DFT results

r2SCAN+U+rVV10 predicts that Li2CuO2 (Immm) has a calculated density of 3.78 g/cm³ and an E_compound − E_competing phases of -44 meV per atom. In the lab, it shows a density of 3.68 g/cm³ (single crystal, X-ray diffraction).
PBEsol gives Ta8Si5 (C2/c) a formation enthalpy of -0.62 eV atom⁻¹.
r2SCAN predicts that LaNiGa (101) (Pnma) (NSP calculation) has a surface energy per unit area of 0.86 J/m^2.
r2SCAN+rVV10 gives KSrRh3PtBi4 (100) (P-1) a work function Φ of 3.79 eV.
r2SCAN+rVV10 gives CaSc7In8HTe16 (Cm) (NSP calculation) a formation enthalpy of -0.94 eV atom⁻¹.
r2SCAN+U+rVV10 predicts that Ti(OH)4 (Fdd2) has a formation enthalpy of -1.74 eV atom⁻¹.
HSE06 predicts that α-V2O5 has a calculated minimum direct band gap of 3.74 eV. Experimentally, it has a smallest direct gap of 2.3 eV (powder, diffuse reflectance).
RPBE gives Ta2GeB2 (001) (Pmmn) (slab: large) a ΔE_CO* (RPBE) of -0.01 eV.
r2SCAN predicts that Mn8CoNiPt6 (Ama2) (remark: the magnetic order is undecided) has a maximum on-site magnetic moment of 4.00 Bohr magnetons, a J_s of 0.01 T, a modulus of the electron spin polarization P(E_F) of 6 % and an energy by which FM order is favored over the best competing order of -61 meV per magnetic atom.
r2SCAN gives the (11-20) surface of K6BaTh6F30 (R-3) an IP of 2.39 eV.
r2SCAN gives ZrCu2Si2 (112) (I4/mmm) a work function Φ of 4.69 eV.
r2SCAN predicts that Ag2Pt2Ti2O9 (P-3c1) (face: (0 0 1)) has an area-weighted mean surface energy from the Wulff construction of 0.94 J/m^2, a percentage area of the main crystallographic form in the equilibrium habit of 45 %, a flatness of the equilibrium crystal habit of 1.89, an elongation of the equilibrium morphology of 1, a Wulff crystal sphericity of 0.85 and an energy of formation for a particle 5 nanometres in size of -1.456 eV atom⁻¹.
r2SCAN gives Ba11Ir4O24 (I41/a) (remark: the magnetic order is undecided) a magnetic moment of 0.00 μB per atom.
r2SCAN predicts that Co3Ni (P63/mmc) has a bulk elastic modulus of 228 GPa.
r2SCAN predicts that HfSi (101) (Cmcm) (remark: on (101), nearest to Hf and Si) has an energy barrier for dissociating gaseous NH3 on the surface (r²SCAN) of 0.04 eV, a NH3 dissociation barrier relative to the adsorbed molecule at the r2SCAN level of 1.21 eV, an energy of the NH3 dissociation transition state with the r2SCAN functional of 0.04 eV and an E_ads(dissociated NH3, adjacent fragments, r2SCAN) of -0.90 eV.
r2SCAN+rVV10 predicts that Sn2Te2Se (C2/m) has a calculated density of 6.23 g/cm³, an E_compound − E_competing phases of 29 meV per atom, a cohesive energy (E_coh) of 3.21 eV atom⁻¹ and a DOS(E_F) of 0.37 per eV per atom.
r2SCAN predicts that Mg22Ti6O27 (R-3m) has a magnetic moment of 0.00 μB per atom.
PBEsol gives HfW7 (Im-3m) a volume per atom of 16.1 Å³ per atom.
HSE06 predicts that CaMo6O12 (I4/m) has a calculated density of 6.16 g/cm³.
r2SCAN gives Y3SnN (P63/mmc) a maximum on-site magnetic moment of 0.13 Bohr magnetons, a J_s of 0.14 T and a modulus of the electron spin polarization P(E_F) of 17 %.
r2SCAN predicts that Nd7Pt3H (P63mc) (no spin) has a formation enthalpy of -0.80 eV atom⁻¹.
r2SCAN gives Zr3Ir4 (4-3-11) (R-3) a surface energy per unit area of 2.02 J/m^2.
DD-r2SCANH predicts that Mg3(PO4)2 (P21/c) has a calculated bandgap of 9.05 eV.
r2SCAN predicts that Y3NiSn3 (C2/m) has a formation enthalpy of -0.78 eV atom⁻¹.
r2SCAN+rVV10 predicts that Ba2SnSe3F2 (Pnma) has a magnetic moment of 0.00 μB per atom.
r2SCAN predicts that Mg6Cu7 (R-3m) has a calculated density of 4.99 g/cm³, an E_compound − E_competing phases of 16 meV per atom, a cohesive energy (E_coh) of 2.98 eV atom⁻¹ and a DOS(E_F) of 0.36 per eV per atom.
r2SCAN gives Na4Zr2Si3O12 (R-3c) a volume per atom of 12.9 Å³ per atom. Experiment gives Na4Zr2Si3O12 (R-3c) a volume of 12.87 Å³/atom (diffraction).
r2SCAN gives Ni7Pt2 (C2/m) a volume per atom of 11.8 Å³ per atom.
r2SCAN+rVV10 predicts that K3La4InSe8 (R-3m) has a calculated density of 4.65 g/cm³, an E_compound − E_competing phases of 29 meV per atom and a cohesive energy (E_coh) of 4.70 eV atom⁻¹.
r2SCAN gives PbScS2 (R-3m) a calculated bandgap of 0.00 eV.
HSE06 predicts that Zn10Ti19O48 (P2/m) has a volume per atom of 11.5 Å³ per atom.
r2SCAN+rVV10 predicts that CuZnTaTe4 (I222) has a volume per atom of 30.1 Å³ per atom.